Calculated properties

Calculations on AuCu3-type LaBi₃ with DFT-PBE yield a unit-cell parameter a of 5.025 angstrom, a theoretical density of 10.02 g cm⁻³, a mean nearest-neighbor separation of 3.553 angstrom and a separation of the closest pair of atoms of 3.553 angstrom. In experiments on it, a = 4.99 Å.

Calculations on an Al_Mo center in WMoTe₄ in P-6m2 (substituted fraction x = 1/4) with rev-vdW-DF2 yield a unit-cell parameter a of 3.572 angstrom, a lattice parameter c of 14.03 angstrom, an average nearest-neighbor distance at the 6-coordinate dopant site of 2.796 angstrom and a relative change in volume per atom of 1.775 %.